Computed values

Crystal  Space group  System  Method  Calculated band gap Eg [eV]  lab value
CaSn2S3  P-3m1, no. 164  -  SCAN  0.70  -
lonsdaleite germanium  -  -  HSE06  0.32  -
BaCa2O3  Immm, no. 71  -  DD-r²SCANH  5.34  -
ZrSi3C4  Amm2, no. 38  -  PBEsol  0.83  -
XA-type Fe2CoSi  -  +0.75% (001) biaxial strain  HISS  0.00  -
CaYCuAl  F-43m  -  PBEsol  0.00  -
Cu2Ga2Se3Te  C2, no. 5  -  HSE06  1.32  -
ScZrNi2  Fm-3m, no. 225  -  TM  0.00  -
CuAgAl2C2O2Cl8  P1, no. 1  under uniaxial strain of +0.75% in the [010] direction  rev-vdW-DF2  3.58  -
Tl2O2ClI  Pmm2, no. 25  +1.2% (001) biaxial strain  HLE17  0.21  -
TiNbSi4  P-1, no. 2  -  AM05  0.00  -
CdVPd2  P4/mmm  on the lattice of MgVPd2  optB86b-vdW  0.00  -
NaLiSrSiO4  I-4, no. 82  -1% (001) biaxial strain  evGW0@r²SCAN  7.59  -
In2Ga2AsP3  Pmm2, no. 25  -  PBEsol0  2.10  -
B20 nickel monosilicide  -  -3% (001) biaxial strain  AM05  0.00  unstrained NiSi (Pnma): band gap = 0 eV (a metal, no gap)
Sr5CaAs4P2  Amm2  -  r²SCAN  0.38  -
LaAuSe2  Pnnm  -  r²SCAN+D3(BJ)  1.92  -
Ta3MoV2C6  P4mm, no. 99  -  HSE06  0.00  -
NbZr2C  Cmcm, no. 63  +3% (010) biaxial strain  optB88-vdW  0.00  -
AlGaV2O8  Cm  -  HSE06  3.93  -
ScAu2NiB  P4/mmm  -  HSEsol  0.00  -
magnesium silicide  Fm-3m, no. 225  +3% biaxial strain parallel to (110), zero out-of-plane strain  HLE17  0.61  unstrained Mg2Si (Fm-3m): band gap = 0.78 eV (0 K)
Mg2Bi2AsP  C2  -  RS-DDH  0.61  -
Be3ZnSe4  P-43m, no. 215  under 8 GPa pressure  DD-r²SCANH  3.81  -
In3Ga2As2Sb3  R3m, no. 160  -  r²SCAN+SOC  0.00  -
Ba3La  Pm-3m, no. 221  -  HSE06  0.00  -
magnesium orthosilicate  P-3m1, no. 164  -  HSE06  6.70  Mg2SiO4 (forsterite, Pnma): band gap = 7.8 eV
MgHg3Se4  P-43m  on the lattice of MgHg3S4  HSE06  1.11  -
Hf2Zr4Ga3O3  P1  -  HISS  0.00  -
Mo2Nb2CN3  Pmm2, no. 25  -  PBEsol  0.00  -
BaSrPb4Te6  C2/m, no. 12  -  WC  1.22  -
ZrNbN2  P4/mmm, no. 123  -  rev-vdW-DF2  0.00  -